Crystal & Symmetry & experiment & Method & Total magnetic moment per atom [μ_B/atom] \\
\hline
ZrCr2 & I41/amd & - & DFT (r2SCAN) & 0.00 \\
9M-BaIrO$_3$ & - & net moment = 0.006 μB/atom (a weak ferromagnet's, saturated only at 20 T, at 5 K) & DFT (r2SCAN) & 0.00 \\
Mn$_3$Ge$_5$ & P-4n2 & - & DFT (r2SCAN) & 0.01 \\
Bi$_4$NiS$_7$ & C2/m & - & DFT (r2SCAN) & 0.00 \\
Y2Pd & I4/mmm & - & DFT (r2SCAN) & 0.38 \\
V$_3$O$_4$F$_2$ & P-1 & - & r²SCAN+U & 0.56 \\
CsGdTe$_3$O$_8$ & R-3 & - & DFT (r2SCAN) & 0.54 \\
MnSn$_3$ & P-1 & - & DFT (r2SCAN) & 0.00 \\
K$_4$TlPu$_3$O$_{12}$ & I4/m & - & r²SCAN+U & 0.25 \\
Na$_4$Sc$_3$NpSe$_8$ & R-3m & - & DFT (r2SCAN) & 0.00 \\
LiBaTiF$_6$ & C2/c & - & r²SCAN+U & 0.11 \\
NpZnCsTe₃ & Cmcm & - & r²SCAN+rVV10 & 0.67 \\